## cubic AlNaCs$_2$Cl$_6$ (Fm$\bar{3}$m), ε$_{biax}$ = -1% in the (001) plane
PBE0@PBE results
calculated smallest direct gap: 6.361 eV

## LiZnN (P4/nmm)
PBE results
density ρ: 4.539 g/cm³
average nearest-neighbor distance: 2.169 Å
measured: LiZnN (antifluorite type, F-43m): density 4.61 g/cm³

## tetragonal SnMoS$_4$ (P$\bar{4}$m2)
PBEsol results
volume per atom: 19 Å³/atom

## monoclinic CuLaSTe (P2$_1$/c), ε$_{biax}$ = -1.5% in the (010) plane
r²SCAN results
maximum first-shell bond length around lanthanum: 3.676 Å
strain along the (010) plane normal: 1.035 %

## tetragonal Hf$_2$ZrBa$_3$O$_9$ (P4/mmm), ε$_{biax}$ = -0.5% in the (001) plane
HSE06@PBE results
calculated band gap: 5.3 eV

## tetragonal Sc$_2$O$_2$Se (I4/mmm), external pressure of 9 GPa
PBEsol results
lattice parameter a: 3.514 Å
c-axis lattice parameter: 10.88 Å
density ρ: 4.963 g/cm³
average nearest-neighbor distance: 2.229 Å
minimum first-shell distance around Sc: 2.034 Å
maximum first-shell bond length around scandium: 2.034 Å

## trigonal Sn$_4$LiNaO$_6$ (P$\bar{3}$m1)
PBEsol results
average DOS within approximately ±0.4 eV of the Fermi level: 0.255 states/eV per atom

## 3R-molybdenum disulfide, ε$_{biax}$ = -2% in the (0001) plane
PBE+D3(BJ) results
ΔE vs. the undeformed cell: 13.07 meV per atom
mean in-plane stress σ$_∥$ (positive = tensile): -6.068 GPa

## cubic calcium stannate
PBEsol results
remark: without LO-TO splitting
ω$_{max}$(Γ): 741 1/cm

## AlOCl, sheet
PBEsol results
average nearest-neighbor distance: 2.012 Å
vertical distance between the top and bottom atoms: 5.000 Å
lattice parameter a: 3.139 Å
length of lattice vector b: 3.638 Å
average of the 2 shortest interatomic distances from the Al site: 1.870 Å

## monoclinic YSb$_3$Te$_6$ (Cm), constrained to the BiSb$_3$Te$_6$ lattice
LDA results
calculated smallest direct gap: 0.285 eV

## orthorhombic FeY$_2$SbO$_7$ (Imma)
PBE+U results
magnetization M: 0.0 μ_B/atom

## rhombohedral NaInO$_2$ (sodium indate) (R$\bar{3}$m)
PBEsol results
density ρ: 5.660 g/cm³
average nearest-neighbor distance: 2.267 Å
lattice parameter a: 3.245 Å
c-axis lattice parameter: 16.39 Å
average of the 6 shortest interatomic distances from the In site: 2.210 Å
measured: a = 3.235 Å (rhombohedral delafossite, hexagonal setting)

## tetragonal NaInO (P4/mmm), ε$_{biax}$ = +0.5% in the (001) plane
PET-OMat-S (machine-learned potential) results
volume per atom: 18 Å³/atom

## monoclinic ZnN$_2$H$_4$Se (P2$_1$)
r²SCAN results
volume per atom: 11 Å³/atom

## rhombohedral Zr$_4$HfCN$_4$ (R$\bar{3}$m), uniaxial [0001] strain of +3%
PET-OMAD-S (machine-learned potential) results
ΔE vs. the undeformed cell: 9.301 meV per atom
uniaxial stress (tension positive): 8.233 GPa